{"formula": "AgCrP2S6 (silver chromium thiophosphate)", "sg": "P2/c", "case": "uniaxial strain ε = +2.4% along [001]", "xc": "HSE12s", "remark": "not the ground state", "net moment [μB per atom]": 0.30}
{"formula": "TiMoReSe6", "sg": "P3m1", "xc": "rVV10", "net moment [μB per atom]": 0.05}
{"formula": "isoferroplatinum (FePt3)", "xc": "SCAN", "remark": "not the ground state", "net moment [μB per atom]": 1.16, "experimental value": "Fe0.25Pt0.75 (alloy, Fm-3m): saturation moment per atom = 0.94 μB (4.2 K, magnetization)"}
{"formula": "Cu5Co7", "sg": "P3m1", "xc": "DFT (r2SCAN)", "net moment [μB per atom]": 1.01}
{"formula": "Y2FeAu", "sg": "P4/mmm", "case": "biaxial ε∥ = +1.5%, (001) plane", "xc": "DFT (PBEsol)", "remark": "doubtful", "net moment [μB per atom]": 0.30}
{"formula": "YVNi4", "sg": "F-43m", "xc": "rMS-RPBEl", "remark": "not the ground state", "net moment [μB per atom]": 0.41}
{"formula": "DyPtSb", "sg": "I-4m2", "case": "at 6 GPa", "xc": "DFT (r2SCAN)", "net moment [μB per atom]": 0.00}
{"formula": "AlB2-type chromium diboride", "sg": "P6/mmm", "case": "biaxial ε∥ = +1.5%, (0001) plane", "xc": "DFT (LDA)", "net moment [μB per atom]": 0.00}
{"formula": "MnS6F2", "sg": "C2/m", "case": "-3.6% biaxial strain in the (010) plane", "xc": "MS2", "net moment [μB per atom]": 0.56}
{"formula": "Cr3NbHf2N6", "sg": "P3m1", "xc": "hybrid DFT (HSE06)", "net moment [μB per atom]": 0.59}
{"formula": "Fe2Pt3Pd7", "sg": "C2/m", "xc": "optB86b-vdW", "net moment [μB per atom]": 0.77}
{"formula": "MnCoGe", "sg": "P-62m", "xc": "DFT (PBEsol)", "net moment [μB per atom]": 1.27, "experimental value": "MnCoGe (orthorhombic TiNiSi-type, Pnma): saturation moment per atom = 1.287 μB (literature measurement)"}